Q: What does r²SCAN give for tetragonal B3In2N5 (space group #119) (pressurized to 8 GPa)?
A: The volume per atom is 8.8 Å³/atom.

Task: estimate the GGA-PBEsol result for monoclinic ordered ZnSiAs1.5Sb0.5 (space group #5).
Answer: volume per atom 22.7 Å³/atom

Q: What does OFR2 give for tetragonal RuSi2 (space group #123)?
A: The volume per atom is 14.2 Å³/atom.

Q: What does GGA-PBEsol give for rhombohedral Al3RhW2 (space group #166)?
A: The volume per atom is 14.3 Å³/atom.

Q: What does GGA-PBEsol give for RuIr2Ge (space group Fm-3m)?
A: The volume per atom is 14.3 Å³/atom.

Q: What does GGA-PBEsol give for triclinic AsBiSb2Sn2Zn2 (space group #1) (+2.4% [001] uniaxial strain)?
A: The volume per atom is 30.5 Å³/atom.

Task: estimate the HSE result for trigonal Ag3Ba2NiSi2 (space group #156).
Answer: volume per atom 24.1 Å³/atom

Task: estimate the GGA-PBEsol result for NaSbO3 (space group Cmcm) (+1% uniaxial strain along [010]).
Answer: volume per atom 11.7 Å³/atom
Measurements on unstrained NaSbO3 (R-3) find a volume of 12.92 Å³/atom (diffraction).